First-principles data

Within DFT-PBEsol, Al3 Ni2 Ru1 in P4/mmm is found to have a compression modulus of 184 GPa.
Within DFT (LDA), Ca2SCl2 in P-3m1 is found to have an electron band mass of 0.60 mₑ.
Within DFT-HSE06, L21 MnFe2Si (ε_biax = +0.8% in the (110) plane) (remark: doubtful) is found to have a mean atomic volume of 12 Å^3/atom. Experiment gives unstrained MnFe2Si (Fm-3m) a volume of 10.92 Å³/atom (diffraction).
Within M06-SX, O1 Sb1 Se1 in I4/mmm (lattice parameters set to BiSeO values) (remark: doubtful) is found to have a calculated smallest direct gap of 1.022 eV.
In1 Pt1 Ti1 Zn1 in F-43m was studied in BEEF-vdW (remark: without LO-TO splitting), where its highest-frequency Γ mode without LO–TO splitting equals 172 cm⁻¹.
Within r2SCAN+D3(BJ), ordered GeS1.75Te0.25 in Pm (lattice parameters set to Hf4S7Te values) is found to have a wavenumber of the lowest-lying optical phonon at the Brillouin zone centre (negative if imaginary) of 20.38 cm⁻¹.
Within WC, Ga5AlN4As2 in P3m1 (remark: doubtful: it includes the strain energy of another functional's geometry) is found to have a formation energy of -0.4 eV atom⁻¹.
La1 O2 Y1 in R-3m was studied in DFT-PBEsol (remark: without LO-TO splitting), where its highest-frequency Γ mode without LO–TO splitting equals 565 cm⁻¹.
Pd4AuIn in C2/m (at 6 GPa) was studied in DFT-HSE06, where its calculated band gap Eg equals 0.0 eV.
Within DFT-PBEsol, Hf2 Mo1 in I4/mmm (lattice parameters set to Nb2Mo values) is found to have a ρλ perpendicular to the c-axis of 5.437 10⁻¹⁶ Ω m² and a ρ0 × λ (∥ c) of 8.172 10⁻¹⁶ Ω m².
Ag1 La1 Mg1 in I4/mmm was studied in DFT-r2SCAN, where its formation energy equals -0.2 eV atom⁻¹.
Within DFT-PBEsol, ordered Ga0.5Al0.5P0.5Sb0.5 in P3m1 (remark: without LO-TO splitting) is found to have a highest-frequency Γ mode without LO–TO splitting of 379 cm⁻¹.
I1 La1 Li1 N1 in R3m was studied in DFT-PBEsol (remark: without LO-TO splitting), where its highest-frequency Γ mode without LO–TO splitting equals 598 cm⁻¹.
Within DFT-HSE06, CdHgS2 in I-42d (remark: without LO-TO splitting) is found to have a highest-frequency Γ mode without LO–TO splitting of 283 cm⁻¹.
Ni1 Se2 in P-3m1 was studied in rVV10, where its a-axis length equals 3.629 angstrom, its c lattice constant equals 4.999 angstrom, its density ρ equals 6.308 g/cc, its average nearest-neighbor distance equals 2.435 angstrom and its avg. distance from Se to its 3 NNs equals 2.435 angstrom. Experimentally, Ni1 Se2 (pyrite, Pa-3) has a density of 6.72 g/cm³ (powder, 298 K, pycnometry).
Within HISS, Be1 Se1 in P4/nmm (uniaxial strain ∥ [100]: +1%, transverse dimensions constant) is found to have a calculated band gap Eg of 3.9 eV. When unstrained Be1 Se1 (adamantine, F-43m) is measured, the band gap is 4.3 eV (300 K).
Within DFT-PBEsol, ordered ZnS0.4Se0.4Te0.2 in R3m (ε_biax = -1.5% in the (10-10) plane) is found to have a strain energy Es of 3.726 meV/atom and an average in-plane normal stress (+ tensile, − compressive) of -1.816 GPa.
BaS2 in Immm (+2.4% biaxial strain in the (010) plane) was studied in DFT-r2SCAN, where its mean atomic volume equals 32 Å^3/atom. Experimentally, unstrained BaS2 (C2/c) has a volume of 29.04 Å³/atom (diffraction).
Within GFN1-xTB (tight binding), ordered Sn0.125Si0.375Ge0.5 in R3m is found to have a mean atomic volume of 24 Å^3/atom.
Within DFT-PBEsol, K3 S2 Sc3 Se1 Te3 in Cm is found to have a compression modulus of 40 GPa.
A15 Ti3Sb was studied in AM05, where its density of states within about 0.2 eV of the Fermi energy equals 1.651 states/eV per atom.
Within r2SCAN0, Sr6SnGeO2 in Fm-3m is found to have a mean atomic volume of 26 Å^3/atom.
Within DFT-PBEsol, Pd1 Sc2 Si2 in P4/mbm is found to have a density of states within about 0.2 eV of the Fermi energy of 0.559 states/eV per atom, a GH of 80.08 GPa, an E_Hill of 199.0 GPa, an elastic tensor component C11 of 220.6 GPa, an elastic tensor component C12 of 92.57 GPa and an elastic tensor component C13 of 84.09 GPa.
Within HSEsol, Cu2 In1 O2 Sc1 Te2 in P4mm (at a pressure of 15 GPa) (remark: without LO-TO splitting) is found to have a highest-frequency Γ mode without LO–TO splitting of 588 cm⁻¹.